CAM-B3LYP+SOC run on HfThI8 [I-4m2] finished: atomic volume = 40.5 A^3/atom
GGA-PBEsol run on cubic PbMoO3 finished: atomic volume = 12.5 A^3/atom
MACE-MPA-0 (machine-learned potential) run on Sn2HfO4 [P42/mbc] finished: atomic volume = 17.5 A^3/atom
PET-MAD-S 1.6 (machine-learned potential) run on half-Heusler TaRhSn finished: atomic volume = 19.4 A^3/atom
SCAN+rVV10 run on MgPt2Si [I4/mmm] finished: atomic volume = 14.0 A^3/atom
WC run on Li2TlAsI6 [R-3], +1% uniaxial strain along [0001] finished: atomic volume = 36.4 A^3/atom
PET-OMat-S+D3(BJ) (machine-learned potential) run on Ga5AlP6 [P31m] finished: atomic volume = 20.2 A^3/atom
GGA-PBEsol run on Hf3W3Ge2Si [P-62m] finished: atomic volume = 16.5 A^3/atom
SevenNet-0 (machine-learned potential) run on CdHg6S7 [R3m] finished: atomic volume = 27.0 A^3/atom
HISS+SOC run on Al2S2Se [Cc] finished: atomic volume = 23.1 A^3/atom
GGA-PBEsol run on AlInWO6 [P312], biaxial ε∥ = +2%, (10-10) plane finished: atomic volume = 10.8 A^3/atom
AM05 run on AuPbSb [F-43m] finished: atomic volume = 26.6 A^3/atom
GGA-PBEsol run on Mg5SSe4 [I4/mmm] finished: atomic volume = 19.7 A^3/atom
r²SCAN run on Ca2GaSbO6 [C2/m] finished: atomic volume = 11.5 A^3/atom
MACE-MPA-0 (machine-learned potential) run on Ge4AsP3 [I4mm], at 6 GPa finished: atomic volume = 18.1 A^3/atom
r²SCAN run on Ta2Co [I4/mcm], -1% biaxial strain in the (110) plane finished: atomic volume = 15.2 A^3/atom; vs measured: unstrained Ta2Co (I4/mcm): volume 15.49 Å³/atom (diffraction)
LAK run on PbGe8Si3 [P3m1] finished: atomic volume = 24.7 A^3/atom
HSE06 run on LaCu2Zn2 [I4/mmm], biaxial ε∥ = +3%, (110) plane finished: atomic volume = 19.2 A^3/atom
PET-OMat-S (machine-learned potential) run on Ti2VSi3 [Amm2], -0.8% biaxial strain in the (100) plane finished: atomic volume = 14.0 A^3/atom
r2SCAN+rVV10 run on MgPb3Sn2Te6 [C2/m] finished: atomic volume = 32.0 A^3/atom
LAK run on TiRh2Ga [I4/mmm] finished: atomic volume = 14.6 A^3/atom
GGA-PBEsol run on ZrRhSb [F-43m], +0.5% biaxial strain in the (110) plane finished: atomic volume = 20.5 A^3/atom
B3LYP+SOC run on Li8SF6 [R-3] finished: atomic volume = 10.8 A^3/atom
CHGNet 0.3.0+D3(BJ) (machine-learned potential) run on SrSnO3 [Cmcm], +0.8% uniaxial strain along [100] finished: atomic volume = 13.5 A^3/atom; vs measured: unstrained SrSnO3 (Pnma): volume 13.07 Å³/atom (diffraction)
vdW-DF3-opt2 run on NaZnAs [P-6m2] finished: atomic volume = 22.4 A^3/atom
PET-OMAD-S (machine-learned potential) run on SrRh2SiAs [I4mm] finished: atomic volume = 17.8 A^3/atom
PET-OMat-S (machine-learned potential) run on Cd4STe3 [Amm2] finished: atomic volume = 33.6 A^3/atom
r²SCAN run on NiCN2 [P-6m2] finished: atomic volume = 9.9 A^3/atom; vs measured: NiCN2 (P63/mmc): volume 9.98 Å³/atom (293 K, diffraction)
rigid-ion Morse (force field) run on Sn3SiO8 [Immm] finished: atomic volume = 11.1 A^3/atom
SG4 run on In4Sn [C2/m] finished: atomic volume = 25.6 A^3/atom
r²SCAN run on wurtz-stannite Ag2ZnSiS4 finished: atomic volume = 20.8 A^3/atom
PET-OMat-S (machine-learned potential) run on CoIn4 [Pm-3m] finished: atomic volume = 25.1 A^3/atom